{"compound": "B1 PbSe", "system": "+4.5% uniaxial strain along [001], other dimensions held", "method": "HSE06@PBE", "calculated minimum direct energy gap [eV]": 0.651, "lab value": "unstrained PbSe (rocksalt, Fm-3m): smallest direct gap 0.29 eV (300 K, direct)"}
{"compound": "ScInN2", "space_group": "R3m", "system": "at 10 GPa", "method": "PBEsol", "volume [Å^3/atom]": 13.9}
{"compound": "B2 RhAl", "method": "optB88-vdW", "remark": "without LO-TO splitting", "highest-frequency Γ mode without LO–TO splitting [cm^-1]": 260}
{"compound": "FeSeS", "space_group": "P2/m, monoclinic", "system": "1 + 1 superlattice", "method": "RPBE", "remark": "doubtful", "m_e* [m_0]": 1.99}
{"compound": "PdMg", "space_group": "P4/mmm, tetragonal", "method": "SevenNet-0 (machine-learned potential)", "remark": "doubtful: it relaxed to a cell whose proportions differ from the given one's by over 8%", "Voigt–Reuss–Hill shear modulus [GPa]": 19.97, "Young's modulus (Voigt–Reuss–Hill average) [GPa]": 55.90, "Poisson's ratio (Hill)": 0.400, "longitudinal sound speed in the polycrystalline material [km s⁻¹]": 4.222, "polycrystalline transverse sound velocity [km s⁻¹]": 1.726, "elastic-constant Debye temperature T_D [K]": 229.9}
{"compound": "rock-salt CaS", "space_group": "Fm-3m", "system": "+0.75% biaxial strain in the (001) plane", "method": "PBEsol", "bulk modulus [GPa]": 59, "lab value": "CaS (Fm-3m): bulk modulus 64 GPa (high-pressure equation of state)"}
{"compound": "HfWVC3", "space_group": "P3m1, trigonal", "method": "PET-OMAD-S (machine-learned potential)", "remark": "without LO-TO splitting", "highest-frequency Γ mode without LO–TO splitting [cm^-1]": 695}
{"compound": "CaGaSiH", "space_group": "P3m1, trigonal", "system": "+1.5% biaxial strain in the (0001) plane", "method": "PBEsol", "bulk modulus [GPa]": 53}
{"compound": "TiTaRu2", "space_group": "P4/mmm, tetragonal", "method": "SevenNet-l3i5 (machine-learned potential)", "C44 [GPa]": 62.50, "Poisson's ratio (Hill)": 0.413, "longitudinal sound speed in the polycrystalline material [km s⁻¹]": 5.248, "polycrystalline transverse sound velocity [km s⁻¹]": 2.020, "elastic-constant Debye temperature T_D [K]": 274.5}
{"compound": "GaAlN2", "space_group": "P4/mmm, tetragonal", "system": "-3% uniaxial strain along [001], other dimensions held", "method": "PBEsol", "remark": "without LO-TO splitting", "highest-frequency Γ mode without LO–TO splitting [cm^-1]": 715}
{"compound": "MgB2C2", "space_group": "P-3m1", "method": "GW (G0W0@PBE)", "calculated minimum direct energy gap [eV]": 3.872}
{"compound": "wurtzite GeC", "space_group": "P63mc, hexagonal", "method": "GW (G0W0@PBE)", "calculated band gap E_g [eV]": 3.10}